DFT results

In experiments on K3FeO4 (Pnma), the volume is 17.15 Å³/atom (diffraction).
Task: estimate the r2SCAN+U result for K3FeO4 [P212121].
Answer: volume per atom 16.9 Å^3/atom

Task: estimate the HSE06 result for InVO₄ (indium orthovanadate) [Cmcm, #63] (temperature: 300).
Answer: lattice part of the thermal conductivity parallel to c at 300 K (Boltzmann transport theory, HSE06 hybrid DFT) 10.59 W m⁻¹ K⁻¹

Task: estimate the GW (G₀W₀@r2SCAN) result for GeSiBr [P6₃/mmc, #194] (start: r²SCAN).
Answer: calculated bandgap 1.78 eV

Q: What does Boltzmann equation in r2SCAN+rVV10 give for NiAs-type magnesium polonide?
A: The off-diagonal share of the lattice thermal conductivity at 300 K from r2SCAN Boltzmann transport is 5.62 %, the κL anisotropy (max/min) at 300 K from the r²SCAN phonon BTE is 1.56, the smallest eigenvalue of the κL tensor at 300 K (r2SCAN-BTE) is 1.83 W m⁻¹ K⁻¹, the mean relative phonon linewidth at 300 K (BTE, r2SCAN) is 6.75 % and the orientation-averaged phonon thermal conductivity at 300 K from r²SCAN Boltzmann transport calculations is 2.18 W m⁻¹ K⁻¹.

Task: estimate the r2SCAN result for Na₂Cr₃Hf₄Si₃O₂₄ [P-1, #2].
Answer: net magnetization 0.00 Bohr magnetons per atom

Q: What does HSE06 give for Y₅ScN₆ [C2/m, #12]?
A: The net magnetization is 0.00 Bohr magnetons per atom.

Q: What does r2SCAN+rVV10 give for In₅SnSb₃Te [P1, #1]?
A: The shear modulus is 20 GPa and the modulus of elasticity in tension is 52 GPa.

Q: What does r2SCAN+rVV10 give for TiTe₅ [Cmcm, #63] (remark: only rough, in a semimetal)?
A: The middle principal plasma frequency normalised by the highest is 0.94.

Task: estimate the r2SCAN result for the (100) face of LaNiC₂ (lanthanum nickel dicarbide) [Amm2, #38] (spin polarization neglected).
Answer: work function φ 2.47 eV

Task: estimate the PBEsol result for CaSn₄Te₅ [I4/m, #87] (temperature: 300).
Answer: PBEsol phonon thermal conductivity in the c direction at 300 K from the Boltzmann transport equation 2.87 W m⁻¹ K⁻¹

Q: What does r2SCAN give for CaCuSF [P4/nmm]?
A: The volume per atom is 15.0 Å^3/atom.

Task: estimate the the RPA on formation and cohesion (on r2SCAN's orbitals) result for ZrNbCN [P63mc] (remark: from hcp Zr).
Answer: formation energy in the random phase approximation -1.25 eV atom⁻¹

Task: estimate the r2SCAN+rVV10 result for Cs₂LiAlCl₆ [P-3m1, #164].
Answer: bulk modulus 20 GPa

Task: estimate the the Bethe-Salpeter equation (on r2SCAN's bands, from G0W0's gap) result for BaTeF₆ [P2₁/m, #11] (gap: G0W0).
Answer: calculated first bright exciton energy (based on the G0W0 gap) 6.61 eV

Task: estimate the perturbation theory (r2SCAN) result for ordered ZnSn₀.₅Si₀.₅As₂ [I-4, #82].
Answer: ion-clamped dielectric constant passed to AMSET 12.1

Q: What does r2SCAN with independent particles and HSE06's gap, at long wavelengths give for Li₂Tl₁₂TiNb₆O₂₄ [C2/m, #12]?
A: The static birefringence Δn (IPA) is 0.069 and the zero-frequency IPA refractive index n(0) is 2.11.

Task: estimate the HSE06 result for SrTi2O5 [C2].
Answer: calculated Eg (direct) 4.08 eV and calculated band gap with SOC 3.45 eV

Q: What does r2SCAN give for SrNi3Sb3 [R-3c]?
A: The formation energy is -0.32 eV atom⁻¹.

Q: What does PBEsol give for Rh₂Ir [P6₃/mmc, #194] (wavelength: 633, thickness: 10)?
A: The smallest principal plasma frequency ħω_p is 7.67 eV, the middle principal plasma frequency normalised by the highest is 1, the reflectance (633 nm) is 80 %, the negative of the ratio of the real to the imaginary part of the permittivity at 633 nm is 0.98, the L* is 91 and the redness (a*) is 0.00.

Q: What does r2SCAN+rVV10 give for AuBiSb [P213]?
A: The calculated bandgap is 0.00 eV.

Task: estimate the r2SCAN result for Sr₂TiTaO₆ [Fm-3m, #225].
Answer: bulk modulus 189 GPa

Q: What does PBEsol give for TiBeGe [P6₃/mmc, #194]?
A: The volume per atom is 13.0 Å^3/atom.

Q: What does r2SCAN give for Ti3Nb4MoC8 [P-4m2]?
A: The calculated bandgap is 0.00 eV.

In experiments on ZnS (F-43m), the thermal conductivity is 27 W/(m K) (300 K).
Q: What does Boltzmann equation in PET-MAD, on a structure that the potential relaxed and DFT didn't give for ZnS [P63mc] (temperature: 300)?
A: The direction-averaged lattice thermal conductivity at 300 K from the phonon BTE with a machine-learning interatomic potential is 41.93 W m⁻¹ K⁻¹, the κL along the highest-κL direction (BTE, MLIP, 300 K) is 42.37 W m⁻¹ K⁻¹, the smallest eigenvalue of κ_lat (ML potential, phonon BTE, T = 300 K) is 41.71 W m⁻¹ K⁻¹, the ratio of largest to smallest principal lattice thermal conductivity at 300 K from the phonon Boltzmann equation with a machine-learnt potential is 1.02, the average lattice thermal conductivity without isotope scattering at 300 K from the Boltzmann transport equation with a machine-learned interatomic potential is 46.58 W m⁻¹ K⁻¹ and the avg. phonon linewidth/frequency (300 K, BTE, ML potential) is 1.83 %.

Task: estimate the r2SCAN+rVV10 result for K₂Na₂ZnAs₂ [R-3m, #166].
Answer: bulk modulus 19 GPa

Task: estimate the r2SCAN result for a ZnBe₂Te₃(101) slab [Cc, #9].
Answer: specific surface energy 0.39 J m⁻²

Q: What does r2SCAN+U give for Ta₃V₅O₂₀ [P1, #1]?
A: The formation energy is -2.63 eV atom⁻¹.

Task: estimate the r2SCAN+rVV10 result for As2TeS2 [Pnn2].
Answer: volume per atom 26.2 Å^3/atom

Task: estimate the HSE06 result for ScZr₂N₃F₂ [Cmcm, #63].
Answer: calculated bandgap 2.67 eV

Q: What does r2SCAN give for Ta2WTc [Fm-3m]?
A: The volume per atom is 16.4 Å^3/atom.

Q: What does G₀W₀@PBEsol give for AcTe₂S [Cmcm, #63] (start: PBEsol)?
A: The inelastic lifetime τ of 2 eV holes from PBEsol-based G0W0 is 11.1 fs, the hole inelastic mean free path at 2 eV (G0W0 on top of PBEsol) is 5.5 nm and the PBEsol+G₀W₀ inelastic mean free path (IMFP) of 5 eV electrons is 2.7 nm.

Q: What does r2SCAN give for Hf₃Ti₂SiO₁₂ [I4₁/a, #88]?
A: The net magnetization is 0.00 Bohr magnetons per atom.